Calculated properties

Q: What does r²SCAN give for La4MgO4Te3 (R-3m)?
A: The magnetic moment is 0.0 μB per atom.

Q: What does an independent-particle absorption spectrum (r²SCAN+U, shifted to HSE06's gap) give for Na3Mn2O5 (P-1) (gap: HSE06, wavelength: 589, thickness: 500)?
A: The calculated height of the onset of absorption above the band gap is 0.49 eV, the spread of the onset of absorption between polarisations is 0.20 eV, the absorption coefficient at 589 nm is 0.00 per μm, the limiting solar efficiency of a film 500 nm thick is 9.3 %, the refractive index at 589 nm is 2.30 and the birefringence at 589 nm is 0.196.

Task: estimate the r²SCAN result for Ti3AgN (Cmcm).
Answer: density 6.19 g/cm³, cohesive energy 5.18 eV/atom and states at Fermi level 0.776 per eV per atom

Q: What does PBEsol+U+V (U and V by linear response) give for ordered W0.5Mo0.5Cl3 (P312) (element: Mo)?
A: The largest moment of an atom by PBEsol+U+V is 2.09 μB.

Q: What does PBE give for Au3Zn (R2)?
A: The magnetic moment is 0.0 μB per atom.

Task: estimate the r²SCAN result for LaAuO2F2 (C2/c).
Answer: volume 15 Å³ per atom

Q: What does r²SCAN give for Li4NiFe3O8 (C2)?
A: The volume is 9 Å³ per atom.

Q: What does r²SCAN+rVV10 give for FeSeI (I2_12_12_1)?
A: The density is 4.74 g/cm³, the energy above competing phases is 93 meV/atom and the cohesive energy is 3.28 eV/atom.

Q: What does the learned potential PET-OMATPES, at its own relaxed structure and not DFT's give for Cs2V2O5 (I4_1/amd)?
A: The volume in a learned potential, at its own relaxed structure is 17.82 Å³ per atom, the formation energy in a learned potential, at its own relaxed structures is -2.209 eV per atom and the energy above rivals in a learned potential, at its own relaxed structures is 272 meV per atom.

Q: What does r²SCAN+U give for CoPdCl6 (R-3)?
A: The formation energy is -0.6 eV per atom.

Q: What does r²SCAN give for LaRhZn2 (Pnma) (spin-restricted)?
A: The density is 7.87 g/cm³, the cohesive energy is 3.71 eV/atom and the states at Fermi level is 0.231 per eV per atom.

Task: estimate the r²SCAN+rVV10 result for HgHfF6 (R-3).
Answer: magnetic moment 0.0 μB per atom

Q: What does PBE give for L12 Fe3Pt?
A: The volume is 13 Å³ per atom.
In the lab, it shows a volume of 12.97 Å³/atom (diffraction).

Q: What does r²SCAN+U+V give for LiVN2F4 (I-4) (element: V)?
A: The mean U by linear response in r2SCAN is 6.29 eV and the mean V to the ligands by linear response in r2SCAN is 1.83 eV.

Task: estimate the r²SCAN+D4 result for SbSBr3Cl6 (R-3m).
Answer: density 3.16 g/cm³ and energy above competing phases 30 meV/atom

Task: estimate the PBE result for ErPdSn (P-62m).
Answer: formation energy -0.9 eV per atom

Task: estimate the r²SCAN result for CaCu4Mn3O12 (Im-3).
Answer: density 5.60 g/cm³, energy above competing phases 204 meV/atom, cohesive energy 4.45 eV/atom and states at Fermi level 0.47 per eV per atom

Q: What does r²SCAN give for Li3Ni4MnO8 (C2/m)?
A: The density is 5.29 g/cm³, the energy above competing phases is 14 meV/atom, the cohesive energy is 4.74 eV/atom and the states at Fermi level is 0.23 per eV per atom.

Task: estimate the r²SCAN result for PaBO4 (I4_1/amd).
Answer: volume 11 Å³ per atom

Q: What does r²SCAN+rVV10 give for KTaN2 (Pna21)?
A: The volume is 18 Å³ per atom.

Q: What does r²SCAN give for Ta3C2 (P6_3/mmc)?
A: The shear modulus is 164 GPa and the Young's modulus is 413 GPa.

Q: What does r²SCAN give for TiTaNb3Os3 (Pmma)?
A: The density is 13.96 g/cm³, the cohesive energy is 7.48 eV/atom and the states at Fermi level is 0.30 per eV per atom.

Q: What does r²SCAN+U give for Cs2CrF5 (P4/mmm)?
A: The density is 3.97 g/cm³ and the energy above competing phases is -19 meV/atom.

Q: What does r²SCAN+rVV10 give for RaBaPb (Pm)?
A: The magnetic moment is 0.0 μB per atom.

Task: estimate the PBEsol result for CsAgF5 (P2_1).
Answer: magnetic moment 0.0 μB per atom

Task: estimate the HSE06 result for BaCu2S2 (I4/mmm).
Answer: calculated band gap 1.4 eV
As measured, BaCu2S2 (α, Pnma) has a band gap of 2.3 eV.

Task: estimate the r²SCAN result for LiMgAs (P4/nmm).
Answer: magnetic moment 0.0 μB per atom

Task: estimate the r²SCAN result for GdCu5In (Pnma).
Answer: calculated band gap 0.0 eV

Task: estimate the r²SCAN result for BaNi2F6 (Fm-3m).
Answer: density 4.84 g/cm³, energy above competing phases 29 meV/atom and cohesive energy 4.74 eV/atom

Task: estimate the r²SCAN result for Na2GeO3 (sodium germanate) (C2/c) (spin-restricted).
Answer: calculated least direct gap 4.16 eV

Task: estimate the r²SCAN+rVV10 result for CuF2 (Pca21).
Answer: density 4.98 g/cm³, energy above competing phases 20 meV/atom and cohesive energy 3.80 eV/atom
When CuF2 (P21/c) is measured, the density is 4.85 g/cm³ and the cohesive energy is 3.55 eV per atom (heats of formation).

Task: estimate the PBE result for Zr3BeB5 (P-62m).
Answer: density 5.80 g/cm³, cohesive energy 6.85 eV/atom and states at Fermi level 0.20 per eV per atom